Formula; Space group; Case; Method; Remark; Result; measured
SnGe3Si2N8; Pm; -0.8% uniaxial strain along [010]; PBEsol; -; "lattice parameter a 7.983 Å; b-axis lattice constant 3.048 Å; c lattice constant 8.083 Å; crystal density 4.891 g/cc; mean nearest-neighbor separation 1.797 Å; shortest N–neighbor distance in the first coordination shell 1.705 Å"; -
orthorhombic TiNiSi; Pnma, No. 62; -; PBE; -; "lattice parameter a 6.159 Å; b-axis lattice constant 3.663 Å; c lattice constant 7.030 Å; crystal density 5.638 g/cc; mean nearest-neighbor separation 2.401 Å; shortest Si–neighbor distance in the first coordination shell 2.308 Å"; a = 6.139 Å (powder, Guinier X-ray diffraction, on the paper's own axes)
hexagonal intermetallic Cr3Fe3Sn2; P-6m2, No. 187; -; PBE; -; "lattice parameter a 5.500 Å; c lattice constant 4.347 Å; crystal density 8.178 g/cc; mean nearest-neighbor separation 2.471 Å; shortest Sn–neighbor distance in the first coordination shell 2.755 Å; longest Sn–neighbour distance in the first coordination sphere 2.854 Å"; -
hexagonal Be2YN2Cl; P-6m2, No. 187; -; PBE; -; "lattice parameter a 3.124 Å; c lattice constant 8.431 Å; crystal density 3.971 g/cc; mean nearest-neighbor separation 2.012 Å; shortest Y–neighbor distance in the first coordination shell 2.373 Å; longest Y–neighbour distance in the first coordination sphere 2.373 Å"; -
monoclinic indium gallium arsenide (InGaAs2); Cm, No. 8; Cm site ordering, fraction of unlike pairs = 56%; PBEsol; -; "lattice parameter a 13.78 Å; b-axis lattice constant 4.148 Å; c lattice constant 11.78 Å; crystal density 5.471 g/cc; mean nearest-neighbor separation 2.496 Å; angle β between the conventional lattice vectors a and c 115.3 °"; -
rhombohedral VNbSiN; R3m, No. 160; at 1.5 gigapascals; r²SCAN; -; "lattice parameter a 2.977 Å; c lattice constant 19.45 Å; crystal density 6.202 g/cc; mean nearest-neighbor separation 2.191 Å; shortest V–neighbor distance in the first coordination shell 1.969 Å; longest V–neighbour distance in the first coordination sphere 1.969 Å"; -
rhombohedral Al4NPSb2; R3m, No. 160; -; PBEsol; -; "lattice parameter a 3.897 Å; c lattice constant 39.52 Å; crystal density 3.799 g/cc; mean nearest-neighbor separation 2.307 Å"; -
hexagonal palladium bismuth antimonide (Pd4Bi3Sb); P-6m2, No. 187; -; PBEsol; -; "lattice parameter a 4.206 Å; c lattice constant 11.30 Å; crystal density 11.26 g/cc; mean nearest-neighbor separation 2.786 Å"; -
orthorhombic Ga6P5As; Pmm2, No. 25; under biaxial strain of +1.6% in the (100) plane; PBE; -; "lattice parameter a 3.894 Å; b-axis lattice constant 11.95 Å; c lattice constant 5.623 Å; crystal density 4.111 g/cc; mean nearest-neighbor separation 2.408 Å; shortest P–neighbor distance in the first coordination shell 2.398 Å"; -
orthorhombic NaZnHCl2; Pmmm, No. 47; at 5 gigapascals; PBE; -; "lattice parameter a 3.348 Å; b-axis lattice constant 3.449 Å; c lattice constant 6.889 Å; crystal density 3.346 g/cc; mean nearest-neighbor separation 2.259 Å; shortest Zn–neighbor distance in the first coordination shell 1.674 Å"; -
monoclinic beryllium mercury zinc telluride (BeHgZn2Te4); C2, No. 5; under biaxial strain of +2.4% in the (001) plane; PBEsol; -; "lattice parameter a 8.754 Å; b-axis lattice constant 25.02 Å; c lattice constant 6.066 Å; crystal density 6.137 g/cc; mean nearest-neighbor separation 2.613 Å; shortest Hg–neighbor distance in the first coordination shell 2.799 Å"; -
hexagonal Zn5C2Te; P-62m, No. 189; -; PBE; -; "lattice parameter a 6.385 Å; c lattice constant 3.872 Å; crystal density 5.813 g/cc; mean nearest-neighbor separation 2.115 Å; shortest Zn–neighbor distance in the first coordination shell 1.936 Å; longest Zn–neighbour distance in the first coordination sphere 2.069 Å"; -
CdI2-type SnSe2; -; -; PBE+D3(BJ); -; "lattice parameter a 3.841 Å; c lattice constant 6.008 Å; crystal density 5.984 g/cc; mean nearest-neighbor separation 2.731 Å; shortest Se–neighbor distance in the first coordination shell 2.731 Å; longest Se–neighbour distance in the first coordination sphere 2.731 Å"; a = 3.811, c = 6.137 Å (powder X-ray diffraction), density = 6.01 g/cm³ (trigonal)
orthorhombic intermetallic Nd3FeCo8Cd6; Cmmm, No. 65; -; PBE; -; "lattice parameter a 9.181 Å; b-axis lattice constant 15.86 Å; c lattice constant 4.423 Å"; -
rhombohedral lanthanum lutetium aluminum oxide (LaLuAl2O6); R32, No. 155; under biaxial strain of -1.2% in the (0001) plane; r²SCAN; -; "lattice parameter a 5.239 Å; c lattice constant 12.94 Å; crystal density 7.514 g/cc; mean nearest-neighbor separation 1.966 Å; shortest O–neighbor distance in the first coordination shell 1.872 Å; longest O–neighbour distance in the first coordination sphere 1.899 Å"; -
orthorhombic iron carbide (Fe3C); Pnma, No. 62; -; PBEsol; -; "lattice parameter a 4.953 Å; b-axis lattice constant 6.664 Å; c lattice constant 4.391 Å; crystal density 8.229 g/cc; mean nearest-neighbor separation 1.948 Å; shortest Fe–neighbor distance in the first coordination shell 1.937 Å"; a = 5.084, b = 6.742, c = 4.514 Å (120 K, diffraction, on the paper's own axes), density = 7.66 g/cm³ (cementite)
monoclinic Sn2Ge3SiN8; C2/m, No. 12; under uniaxial strain of +0.8% in the [100] direction; PBEsol; -; "lattice parameter a 10.38 Å; b-axis lattice constant 5.986 Å; c lattice constant 5.958 Å; crystal density 6.539 g/cc; mean nearest-neighbor separation 1.950 Å; shortest Si–neighbor distance in the first coordination shell 1.943 Å"; -
trigonal AgSbOTe; P3m1, No. 156; at 6 gigapascals; PBE+D3(BJ); -; "lattice parameter a 3.183 Å; c lattice constant 25.67 Å; crystal density 8.252 g/cc; mean nearest-neighbor separation 2.427 Å; shortest Ag–neighbor distance in the first coordination shell 2.325 Å; longest Ag–neighbour distance in the first coordination sphere 2.952 Å"; -
orthorhombic Al2B4N3P3; Amm2, No. 38; -; r²SCAN+rVV10; -; "lattice parameter a 6.772 Å; b-axis lattice constant 3.084 Å; c lattice constant 16.13 Å; crystal density 2.289 g/cc; mean nearest-neighbor separation 1.660 Å"; -
tetragonal aluminum gallium phosphide (AlGaP2); P-4m2, No. 115; under biaxial strain of -3% in the (001) plane; PBEsol; -; "lattice parameter a 3.744 Å; c lattice constant 16.80 Å; crystal density 3.357 g/cc; mean nearest-neighbor separation 2.336 Å; shortest P–neighbor distance in the first coordination shell 2.331 Å; longest P–neighbour distance in the first coordination sphere 2.344 Å"; -
HoNi2Zn; Pnma; -; PBE; -; "lattice parameter a 6.969 Å; b-axis lattice constant 6.459 Å; c lattice constant 5.658 Å"; -
Ga4Al3NAs6; R3m; at 1.5 GPa; PBEsol; -; "lattice parameter a 3.889 Å; c lattice constant 66.37 Å; crystal density 4.718 g/cc; mean nearest-neighbor separation 2.322 Å; avg. NN distance at the N site (4 neighbors) 2.188 Å"; -
monoclinic intermetallic PdAu4Cu3Sn4; C2/m, No. 12; -; r²SCAN; -; "lattice parameter a 5.807 Å; b-axis lattice constant 13.02 Å; c lattice constant 5.823 Å; crystal density 11.79 g/cc; mean nearest-neighbor separation 2.700 Å; angle β between the conventional lattice vectors a and c 93.26 °"; -
monoclinic Pt2Ni6GeSi7; Pm, No. 6; under biaxial strain of -1% in the (001) plane; PBE; -; "lattice parameter a 5.266 Å; b-axis lattice constant 3.398 Å; c lattice constant 11.71 Å; crystal density 8.017 g/cc; mean nearest-neighbor separation 2.322 Å; shortest Ge–neighbor distance in the first coordination shell 2.389 Å"; -
monoclinic intermetallic W7Mo; C2/m, No. 12; under biaxial strain of -1.2% in the (001) plane; r²SCAN; -; "lattice parameter a 5.416 Å; b-axis lattice constant 8.849 Å; c lattice constant 5.532 Å; crystal density 18.34 g/cc; mean nearest-neighbor separation 2.708 Å; shortest W–neighbor distance in the first coordination shell 2.708 Å"; -
tetragonal indium lithium oxide (InLiO); P4222, No. 93; at 8 gigapascals; PBE; -; "lattice parameter a 6.101 Å; c lattice constant 4.899 Å; crystal density 5.019 g/cc; mean nearest-neighbor separation 1.898 Å; shortest In–neighbor distance in the first coordination shell 2.220 Å; longest In–neighbour distance in the first coordination sphere 2.220 Å"; -
hexagonal intermetallic AuAg3In2; P-6m2, No. 187; under biaxial strain of +1.2% in the (0001) plane; PBEsol; -; "lattice parameter a 4.783 Å; c lattice constant 5.691 Å; crystal density 11.05 g/cc; mean nearest-neighbor separation 2.780 Å; shortest Ag–neighbor distance in the first coordination shell 2.762 Å; longest Ag–neighbour distance in the first coordination sphere 3.114 Å"; -
rhombohedral indium gallium aluminum phosphide (In2GaAlP4); R3m, No. 160; under uniaxial strain of +1.2% in the [11-20] direction; PBE; -; "lattice parameter a 4.051 Å; c lattice constant 39.71 Å; crystal density 3.943 g/cc; mean nearest-neighbor separation 2.431 Å; shortest In–neighbor distance in the first coordination shell 2.527 Å; longest In–neighbour distance in the first coordination sphere 2.582 Å"; -
orthorhombic potassium lithium gold sulfide (KLiAu2S2); Amm2, No. 38; under biaxial strain of -0.8% in the (001) plane; PBE; doubtful; lattice parameter a 6.380 Å; -
NdFeNi4; P-6m2; at 4 GPa; PBEsol; -; "lattice parameter a 4.831 Å; c lattice constant 3.878 Å; crystal density 9.211 g/cc; mean nearest-neighbor separation 2.455 Å; shortest Ni–neighbor distance in the first coordination shell 2.388 Å; longest Ni–neighbour distance in the first coordination sphere 2.416 Å"; -
Ga3AlP3As; Cm; +1.5% uniaxial strain along [010]; PBEsol; -; "lattice parameter a 12.88 Å; b-axis lattice constant 3.949 Å; c lattice constant 6.703 Å; crystal density 4.001 g/cc; mean nearest-neighbor separation 2.368 Å; shortest Ga–neighbor distance in the first coordination shell 2.348 Å"; -
cubic intermetallic YHg; Pm-3m, No. 221; -; r²SCAN; -; "lattice parameter a 3.706 Å; crystal density 9.441 g/cc; mean nearest-neighbor separation 3.210 Å; minimum distance from Hg to any other atom 3.210 Å"; a = 3.682 Å (CsCl type, 298 K)